Computed values

As measured, AlFeCo2 (Fm-3m) has a saturation moment per atom of 1.175 μB (polycrystal, 10 K, M-H loop). Within DFT-PBEsol, AlFeCo<sub>2</sub> [P4/mmm] is found to have a magnetic moment of 1.27 Bohr magnetons per atom.